HfVO$_4$ (Pc) | revTPSS | net magnetic moment μ 0.17 Bohr magnetons per atom
VRhO$_3$ (R3c) | PBE+U | net magnetic moment μ 0.40 Bohr magnetons per atom
Fe$_3$Co$_3$Si$_2$ (R3m), biaxially strained by -4.5% in the (0001) plane | LDA | net magnetic moment μ 1.29 Bohr magnetons per atom [experiment: unstrained Fe1.5Co1.5Si (alloy, Fm-3m): saturation moment per atom 1.405 μB (1.8 K, SQUID magnetometry)]
Sr$_2$LaMn$_3$O$_7$ (Pmmm) | r2SCAN | net magnetic moment μ 0.99 Bohr magnetons per atom
Co3Ni2Ag (P-3m1), on the lattice of Co3Ni2Cu | rev-vdW-DF2 | net magnetic moment μ 0.98 Bohr magnetons per atom
NbReS$_2$Se$_2$ (P3m1) | vdW-DF-C09 | net magnetic moment μ 0.00 Bohr magnetons per atom
Ni$_2$Cu$_2$N (P4/mmm), ε_[110] = +0.8%, uniaxial | PBEsol | net magnetic moment μ 0.06 Bohr magnetons per atom
Ti$_2$CoCu (P4/mmm) | LDA (remark: doubtful) | net magnetic moment μ 0.00 Bohr magnetons per atom
MnFe$_2$Pd$_3$ (Pmmm) | r2SCAN | net magnetic moment μ 1.87 Bohr magnetons per atom
pyrochlore gadolinium stannate | PBE | net magnetic moment μ 1.27 Bohr magnetons per atom
CsLiCoF$_4$ (P4/mmm), at a pressure of 4.5 GPa | r²SCAN+rVV10 (remark: doubtful) | net magnetic moment μ 0.00 Bohr magnetons per atom
Y2MnIrPb2 (P-4m2), on the lattice of Y2MnCoPb2 | RPBE | net magnetic moment μ 0.67 Bohr magnetons per atom
Mn$_2$FeNbO$_6$ (R3) | r²SCAN+rVV10 (remark: not the ground state) | net magnetic moment μ 1.10 Bohr magnetons per atom
Ba2MnMoO6 (Fm-3m), +3% biaxial strain in the (001) plane | PBEsol | net magnetic moment μ 0.40 Bohr magnetons per atom
InFeO3 (P63/mmc) | LDA | net magnetic moment μ 0.50 Bohr magnetons per atom
EuFe$_2$PAs (I4mm), -2.4% uniaxial deformation along [100], cell otherwise fixed | r²SCAN+rVV10 | net magnetic moment μ 2.04 Bohr magnetons per atom
MnFe4Pd11 (Cm) | PBE | net magnetic moment μ 1.23 Bohr magnetons per atom
Nb$_2$VCo$_9$ (P6$_3$mc) | PBE | net magnetic moment μ 0.52 Bohr magnetons per atom
B2 ErZn, ε_[110] = -1%, uniaxial | PBEsol | net magnetic moment μ 1.19 Bohr magnetons per atom
Ni$_2$CrP$_2$O$_9$ (Iba2) | r2SCAN | net magnetic moment μ 0.00 Bohr magnetons per atom
V4CP2 (P-62m) | PBE | net magnetic moment μ 0.00 Bohr magnetons per atom
MnAsS (Pnma) | WC (remark: not the ground state) | net magnetic moment μ 1.30 Bohr magnetons per atom
BiVSe4 (P-6m2) | optB88-vdW | net magnetic moment μ 0.17 Bohr magnetons per atom
CuCoSeTe, two-dimensional structure, in the FeCoSeTe lattice | LDA | net magnetic moment μ 0.51 Bohr magnetons per atom
MnTi$_2$ZrO$_6$ (R3) | r2SCAN | net magnetic moment μ 0.59 Bohr magnetons per atom
PbRuO$_3$ (Pm$\bar{3}$m) | PW91 | net magnetic moment μ 0.25 Bohr magnetons per atom
Mn$_3$IrAl$_3$Sn (P$\bar{6}$m2), under biaxial strain of -2.4% in the (0001) plane, other dimensions fixed | PBE | net magnetic moment μ 0.65 Bohr magnetons per atom
double perovskite MgGd$_2$TiO$_6$ | PBE+U | net magnetic moment μ 1.40 Bohr magnetons per atom
1T-vanadium(II) chloride | rVV10 (remark: not the ground state) | net magnetic moment μ 1.00 Bohr magnetons per atom
Co$_3$Cu$_3$Sn$_2$ (Pmm2) | PBEsol | net magnetic moment μ 0.30 Bohr magnetons per atom
CsCoNiF$_6$ (Imma) | PBE+U | net magnetic moment μ 0.22 Bohr magnetons per atom
Co2PtNi (Cmmm) | PW91 | net magnetic moment μ 1.11 Bohr magnetons per atom